With DFT-LDA, we obtain for InGa2AlSb4 [Aem2] a cell volume per atom of 29.1 Å³/atom. With rVV10, we obtain for C6N6Te3 [P21/m] a hole effective mass m_h* harmonically averaged over directions of 0.553 mₑ. Calculations on Ca2SiS4 [P21/m] with HSE yield a cell volume per atom of 22.4 Å³/atom. With PBEsol+DMFT, we obtain for manganese aluminum boride MAB phase [Cmmm] (+1% uniaxial strain along [001]) a largest screened d-shell local moment in the paramagnetic phase of 0.501 μ_B, a largest instantaneous d-shell moment m_inst of 1.877 μ_B and a quasiparticle mass renormalisation of 1.658. With r²SCAN, we obtain for SrMg2Ag4 [I4/mmm] (+2% uniaxial strain along [110]) an average transverse strain of -0.584 %. With r²SCAN, we obtain for Y3TiO [Pm-3m] (on the lattice of Y3ZrO) an avg. NN distance r_NN of 2.623 Å and an average distance from the Ti site to its 12 nearest neighbors of 3.425 Å. In the lab, unstrained CoFe (Pm-3m) shows a bulk modulus of 188 GPa (300 K). With MACE-MPA-0 (machine-learned potential), we obtain for CoFe [Pnma] (on the lattice of CoRh) a K_0 of 128 GPa. Calculations on ZrMo2O8 (zirconium molybdate) [P-3m1] (at 6 GPa) with r2SCAN0 yield a computed energy band gap of 5.36 eV. With r²SCAN, we obtain for kesterite Ag2ZnSiS4 (-4.5% biaxial strain in the (001) plane) a strain energy of 18.76 meV/atom and an average in-plane stress (tensile positive) of -3.288 GPa. Calculations on HfTa2Si2 [P4/mbm] with r2SCAN-L yield a cell volume per atom of 16.3 Å³/atom. With MACE-MPA-0 (machine-learned potential), we obtain for Cs2MoCl4IBr [I4mm] a K_0 of 6 GPa. With MACE-MPA-0 (machine-learned potential), we obtain for Ti2ReIr2CoAl2 [P-4m2] a ΔE_f of -0.74 eV per atom.